{"compound": "MgPb2S2Se", "space_group": "P-3m1", "method": "r2SCAN", "average electron effective mass [m₀]": 0.29}
{"compound": "CrB-type ScGa", "system": "(100) surface, 4.0 Å thin film", "method": "HSE06", "electron work function [eV]": 3.26}
{"compound": "YFeF6", "space_group": "C2/m", "system": "(100) surface, 7.9 Å film", "method": "HSE06", "net magnetic moment μ [μB per atom]": 0.62}
{"compound": "NiCu2Zn3", "space_group": "P4/mmm, no. 123", "system": "(110) surface, 7.5 Å thin film", "method": "r2SCAN", "average nearest-neighbour interatomic distance [angstrom]": 2.489, "film thickness measured between the outermost atomic centers [angstrom]": 5.764, "shortest interatomic distance d_min [angstrom]": 2.406}
{"compound": "MgZn4O5", "space_group": "Immm", "method": "DD-r²SCANH", "theoretical largest Eg near the Fermi energy [eV]": 4.104, "theoretical highest occupied to lowest unoccupied eigenvalue gap [eV]": 4.104, "lab value": "Mg0.2Zn0.8O (wurtzite, P63mc): band gap 3.58 eV (film, 300 K, UV-Vis transmittance and reflectance)"}
{"compound": "ordered NaIn0.5Ga0.5S2", "space_group": "I-4, no. 82", "method": "SevenNet-0 (machine-learned potential)", "remark": "doubtful: it relaxed to a cell whose proportions differ from the given one's by over 8%", "bulk modulus K [GPa]": 32}
{"compound": "Ra2YMoO6", "space_group": "Fm-3m", "system": "neutral O vacancy, 30-atom cell", "method": "HSE06", "density of states within about 0.4 eV of the Fermi energy [states/eV per atom]": 0.411}
{"compound": "YScSe2", "space_group": "R3m, no. 160", "system": "(11-20) surface, 3.8 Å thin film", "method": "LDA", "density of states within about 0.2 eV of the Fermi energy [states/eV per atom]": 0.910}